{"compound": "Na2Cd3S6", "space_group": "P1, #1", "method": "r²SCAN+rVV10", "E_f [eV/atom]": -0.74}
{"compound": "BaLaGaTcO6", "space_group": "R3, #146", "method": "HSE", "E_f [eV/atom]": -2.48}
{"compound": "SrCaMoO5", "space_group": "P212121, #19", "method": "r²SCAN", "E_f [eV/atom]": -2.87}
{"compound": "ZnZrN", "space_group": "P3m1, #156", "method": "r²SCAN", "remark": "the magnetic order is undecided", "largest atom-resolved magnetic moment [μB]": 0.20, "μ_0M_s [T]": 0.00, "Fermi-level spin polarization magnitude [%]": 0.00, "magnetic energy difference ΔE = E_other − EFM (lowest-energy other order) [meV per magnetic atom]": -1}
{"compound": "Cu2Au4O3", "space_group": "P-4m2, #115", "method": "r²SCAN", "largest atom-resolved magnetic moment [μB]": 0.26, "μ_0M_s [T]": 0.00, "Fermi-level spin polarization magnitude [%]": 0.00, "magnetic energy difference ΔE = E_other − EFM (lowest-energy other order) [meV per magnetic atom]": -6}
{"compound": "YBe[BO3(OH)](OH)", "space_group": "P21/c", "method": "r²SCAN+rVV10", "modulus of elasticity in shear [GPa]": 86, "E-modulus [GPa]": 215}
{"compound": "NiFeAl2S5", "space_group": "P63/mmc, #194", "method": "r²SCAN+rVV10", "E_f [eV/atom]": -0.80}
{"compound": "NiScO3", "space_group": "Cmcm", "method": "r²SCAN+U", "E_f [eV/atom]": -2.34}
{"compound": "MgC2", "space_group": "P42/mnm, #136", "experiment": "density = 2.07 g/cm³ (tetragonal)", "method": "r²SCAN", "density ρ [g/cm3]": 2.10, "energy above the convex hull of competing phases [meV atom⁻¹]": 310, "cohesive energy [eV/atom]": 5.34}
{"compound": "AgAsTeO6", "space_group": "P-31c, #163", "method": "r²SCAN", "density ρ [g/cm3]": 5.83, "energy above the convex hull of competing phases [meV atom⁻¹]": -32, "cohesive energy [eV/atom]": 3.76}
{"compound": "LaFeGeH", "space_group": "P4/nmm, #129", "method": "GGA-PBEsol", "modulus of elasticity in shear [GPa]": 50, "E-modulus [GPa]": 126}
{"compound": "NbP2Se7", "space_group": "C2/m, #12", "method": "r²SCAN+rVV10", "E_f [eV/atom]": -0.36}
{"compound": "α-SnS", "space_group": "Pnma", "experiment": "smallest direct gap = 1.28 eV (orthorhombic puckered-layer (Pmcn), 300 K, polarized reflection/transmission)", "method": "HSE", "calculated minimum direct energy gap [eV]": 1.48}
{"compound": "Cu4PdO5(131) surface", "space_group": "Cccm, #66", "method": "r²SCAN", "surface formation energy [J/m²]": 1.18}
{"compound": "ZnRuF7", "space_group": "P212121", "method": "r²SCAN+rVV10", "magnetic moment per atom [μB/atom]": 0.00}
{"compound": "CoFe3In3SnO12", "space_group": "P63mc, #186", "method": "HSE", "density ρ [g/cm3]": 6.21, "energy above the convex hull of competing phases [meV atom⁻¹]": 25}